{"formula": "NaTh3", "sg": "Pm-3m", "case": "point defect Y_Na, 1 in 8", "xc": "DFT-r2SCAN", "lattice constant a [Å]": 5.032, "mean distance from the doped site to its 12 nearest neighbours [Å]": 3.556, "change in volume per atom [%]": 0.482}
{"formula": "In3Ga2P3As2", "sg": "Imm2", "xc": "DFT (LDA)", "lattice constant a [Å]": 4.046, "lattice constant b [Å]": 4.047, "lattice constant c [Å]": 28.79}
{"formula": "NbMo", "sg": "I41/amd", "xc": "DFT (LDA)", "lattice constant a [Å]": 6.337, "lattice constant c [Å]": 6.331, "density [g/cm³]": 9.869, "mean distance to the nearest neighbour [Å]": 2.743, "shortest distance between two atoms [Å]": 2.743}
{"formula": "Hf4TiC5", "sg": "C2/m", "case": "point defect Mn_Hf (site 2 of 2), 1 in 12", "xc": "DFT-r2SCAN", "lattice constant a [Å]": 5.589, "lattice constant b [Å]": 3.227, "lattice constant c [Å]": 13.26, "mean distance from the doped site to its 6 nearest neighbours [Å]": 2.237, "change in volume per atom [%]": -1.640}
{"formula": "HfVTe4", "sg": "P2/m", "case": "point defect Fe_V, 1 in 4", "xc": "rev-vdW-DF2", "lattice constant a [Å]": 6.550, "lattice constant b [Å]": 3.799, "lattice constant c [Å]": 6.551, "mean distance from the doped site to its 6 nearest neighbours [Å]": 2.667, "change in volume per atom [%]": -0.761}
{"formula": "H4CoO2Cl2", "sg": "C2/m", "xc": "DFT-r2SCAN", "remark": "doubtful: two programs disagree under PBEsol", "lattice constant a [Å]": 7.413, "lattice constant c [Å]": 3.522, "experiment": "a = 7.28, b = 8.552, c = 3.573 Å (298 K, X-ray powder diffraction, on the paper's own axes)"}
{"formula": "Pd3Ni", "sg": "C2/c", "xc": "DFT-PBEsol", "lattice constant a [Å]": 9.315, "lattice constant b [Å]": 5.370, "lattice constant c [Å]": 4.677, "density [g/cm³]": 11.44, "mean distance to the nearest neighbour [Å]": 2.624, "β of the conventional cell [°]": 110.3}
{"formula": "GaAl3B2N6", "sg": "Cm", "case": "point defect Zn_Al (site 3 of 3), 1 in 9", "xc": "DFT-PBEsol", "lattice constant a [Å]": 10.92, "lattice constant b [Å]": 2.909, "lattice constant c [Å]": 7.034, "mean distance from the doped site to its 4 nearest neighbours [Å]": 1.965, "change in volume per atom [%]": 0.482}
{"formula": "tetragonal lanthanum niobate", "case": "point defect Ca_La, 1 in 4", "xc": "DFT-r2SCAN", "lattice constant a [Å]": 5.383, "lattice constant c [Å]": 11.51, "mean distance from the doped site to its 8 nearest neighbours [Å]": 2.487, "change in volume per atom [%]": -1.544}
{"formula": "YSc2In2N5", "sg": "R3m", "xc": "DFT-PBE", "lattice constant a [Å]": 3.314, "lattice constant c [Å]": 40.12}
{"formula": "smithsonite (ZnCO3)", "sg": "R-3c", "case": "Na substituting for Zn, 1 in 8", "xc": "DFT-PBE", "lattice constant a [Å]": 4.730, "lattice constant c [Å]": 15.56, "mean distance from the doped site to its 6 nearest neighbours [Å]": 2.335, "change in volume per atom [%]": 2.584}
{"formula": "orthorhombic iron ditelluride", "xc": "DFT-PBEsol", "lattice constant a [Å]": 5.164, "lattice constant b [Å]": 6.156, "lattice constant c [Å]": 3.834, "density [g/cm³]": 8.476, "mean distance to the nearest neighbour [Å]": 2.514, "shortest distance between two atoms [Å]": 2.514, "experiment": "a = 5.29, b = 6.27, c = 3.86 Å (on the paper's own axes), density = 8.094 g/cm³ (frohbergite, X-ray)"}
{"formula": "LaYO3", "sg": "P2/m", "xc": "DFT-PBEsol", "lattice constant a [Å]": 5.928, "lattice constant b [Å]": 3.793, "lattice constant c [Å]": 6.526, "density [g/cm³]": 6.242, "mean distance to the nearest neighbour [Å]": 2.298, "β of the conventional cell [°]": 90.65}
{"formula": "Cd3BeS2Se2", "sg": "Cmm2", "case": "Cu substituting for Be, 1 in 4", "xc": "DFT-r2SCAN", "lattice constant a [Å]": 8.099, "lattice constant b [Å]": 8.217, "lattice constant c [Å]": 5.771, "mean distance from the doped site to its 4 nearest neighbours [Å]": 2.363, "change in volume per atom [%]": 1.085}
{"formula": "SrBiO2Cl", "sg": "Cmcm", "case": "point defect Se_Cl, 25% Se", "xc": "DFT-r2SCAN", "lattice constant a [Å]": 5.773, "lattice constant b [Å]": 12.71, "lattice constant c [Å]": 5.622, "mean distance from the doped site to its 16 nearest neighbours [Å]": 3.632, "change in volume per atom [%]": 2.584}
{"formula": "Na2Mg2SbAs", "sg": "Pmma", "xc": "DFT-PBEsol", "lattice constant a [Å]": 6.373, "lattice constant b [Å]": 6.349, "lattice constant c [Å]": 7.375}